| Compound | Space group | Case | measured | Theory | Remark | Atomic volume [Å3/atom] |
|---|---|---|---|---|---|---|
| InTi2C | R3m | - | - | HSE | - | 15 |
| SrGeS2 | R-3m | - | - | r²SCAN | - | 24 |
| Hf5In | P-62m | - | - | r²SCAN | - | 22 |
| Cd2HgZn3S6 | P3m1 | -2% (10-10) biaxial strain | - | r²SCAN | - | 22 |
| TiZrGe | P4/nmm | - | - | r2SCAN+rVV10 | - | 18 |
| RbLi2SbBr6 | R-3 | +1.6% (0001) biaxial strain | - | DFT-LDA | - | 32 |
| SrPtWO6 | P312 | - | - | MACE-MPA-0 (machine-learned potential) | - | 15 |
| ordered Sn0.4Ge0.2Si0.4 | R-3m | -1.6% (0001) biaxial strain | - | r2SCAN+SOC | - | 26 |
| PbSn4Te5 | R-3m | - | - | vdW-DF2 | - | 38 |
| GaB2P3 | P3m1 | -0.8% (0001) biaxial strain | - | HSE | - | 14 |
| HgIn2Te4 | P-42m | - | HgIn2Te4 (I-4): volume = 33.81 Å³/atom (diffraction) | mBEEF | - | 37 |
| ordered Sn0.25Ge0.75 | P-4m2 | - | - | GFN1-xTB (tight binding) | - | 26 |
| Ga6P3AsSb2 | P3m1 | - | - | r²SCAN | - | 23 |
| Mo3C2 | C2/m | - | - | PET-MAD-S 1.6 (machine-learned potential) | - | 12 |
| TaRuRhAl | I-4m2 | - | - | r²SCAN | - | 15 |
| CaYRh2 | Fm-3m | - | - | SevenNet-l3i5 (machine-learned potential) | - | 20 |
| Mn2N | P63/mmc | - | - | PET-OMat-S (machine-learned potential) | - | 9 |
| ordered In0.75Al0.25Sb | Amm2 | - | - | HISS | - | 33 |
| Ge | P-62m | - | Ge (Fd-3m): volume = 22.64 Å³/atom (298 K, diffraction) | PET-OMAD-S (machine-learned potential) | doubtful: it relaxed to a cell whose proportions differ from the given one's by over 8% | 18 |
| N | Immm | at 4.5 GPa | - | DFT-LDA | - | 13 |
| ordered Cd0.4Zn0.6S0.8Se0.2 | Imm2 | - | - | r²SCAN | - | 22 |
| NbPt | Amm2 | -0.5% [001] uniaxial strain | - | r2SCAN+SOC | - | 17 |
| ordered Cd0.75Hg0.25S0.5Te0.5 | P3m1 | -1% [0001] uniaxial strain | - | GGA-PBEsol | - | 29 |
| AsF4 | P1 | at 3 GPa | - | MACE-MPA-0+D3(BJ) (machine-learned potential) | - | 13 |
| Ga4Al3N5P2 | Cm | - | - | PET-MAD-S 1.6 (machine-learned potential) | - | 13 |
| B2 PdLi | - | - | volume = 13.19 Å³/atom (diffraction) | HSE | - | 13 |
| CdInPS | R3m | -1.2% uniaxial strain along [0001] | - | r²SCAN | - | 25 |
| Mg2AlBiO6 | R3 | - | - | r²SCAN | - | 11 |
| HfSSe | P3m1 | at 4 GPa | - | PET-OMat-S+D3(BJ) (machine-learned potential) | - | 21 |
| BaZnAuGa2 | Imm2 | - | - | r²SCAN | - | 22 |
| Ba4P2O | Cmce | -0.5% (001) biaxial strain | - | HSE | - | 32 |
| Y2AlSi2 | C2/m | - | Y2AlSi2 (Immm): volume = 20.17 Å³/atom (diffraction) | r²SCAN | - | 20 |